First-principles data

crystal; space group; case; lab value; theory; result
SnPbCd2Br4I4; No. 2; +0.75% biaxial strain parallel to (100); -; B3LYP; theoretical smallest valence-to-conduction band gap at the same k-point 3.587 eV
C5FeO5; No. 15; -2% biaxial strain parallel to (001); -; r2SCAN+D3(BJ); theoretical smallest valence-to-conduction band gap at the same k-point 3.899 eV
InAlPAs; No. 31; -; -; HSE06@PBE; theoretical smallest valence-to-conduction band gap at the same k-point 1.973 eV
LiYBr4; No. 10; [010] axis strained by +2%, remaining dimensions unchanged; -; HSE06+D3; "theoretical smallest valence-to-conduction band gap at the same k-point 4.382 eV; total energy per atom referenced to zero strain 1.507 meV per atom; stress along the uniaxial loading direction (positive for tension) 0.823 GPa"
GeBr4; No. 121; at 6 gigapascals; -; HSE06+D3; theoretical smallest valence-to-conduction band gap at the same k-point 3.755 eV
Y6ScInN8; P2/m; +1.6% uniaxial strain along [100]; -; GW (G₀W₀@PBEsol); theoretical smallest valence-to-conduction band gap at the same k-point 1.124 eV
Li2HgGeS2Se2; No. 42; (001)-plane biaxial strain: +2%, cell clamped out of plane; -; PBEsol; theoretical smallest valence-to-conduction band gap at the same k-point 0.998 eV
VOBr3; No. 39; -; -; HSE06+D3; theoretical smallest valence-to-conduction band gap at the same k-point 3.366 eV
CH3Cl3Sn; No. 62; at 2 gigapascals; -; rSCAN; theoretical smallest valence-to-conduction band gap at the same k-point 4.254 eV
Sn3Ge3Se2Te4; Cm; -; -; SCAN; theoretical smallest valence-to-conduction band gap at the same k-point 0.415 eV
Sb2S2Se; No. 160; -; Sb2S2Se (alloy, Pnma): band gap = 1.42 eV (film, optical transmission); HSE06+D3(BJ); "theoretical smallest valence-to-conduction band gap at the same k-point 0.511 eV; m_h* (harmonic average over directions) 0.338 m₀"
Cd6S2SeTe3; P3m1; -2.4% biaxial strain in the (10-10) plane; -; SOGGA11; theoretical smallest valence-to-conduction band gap at the same k-point 1.075 eV
MgZnO2; I-42d; +1.5% biaxial strain in the (001) plane; MgZnO2 (alloy, P63mc): band gap = 4.5 eV (film); evGW@r2SCAN; theoretical smallest valence-to-conduction band gap at the same k-point 5.001 eV
CdMg4S3Te2; No. 44; -; -; r2SCAN; theoretical smallest valence-to-conduction band gap at the same k-point 2.050 eV
RuIn3; P42/mnm; -2.4% uniaxial strain along [100], other dimensions held; -; HSE06; "theoretical smallest valence-to-conduction band gap at the same k-point 1.134 eV; total energy per atom referenced to zero strain 8.254 meV per atom; stress along the uniaxial loading direction (positive for tension) -4.473 GPa"
thortveitite-type Sc2Si2O7; -; at 3 gigapascals; -; vdW-DF-cx; theoretical smallest valence-to-conduction band gap at the same k-point 4.733 eV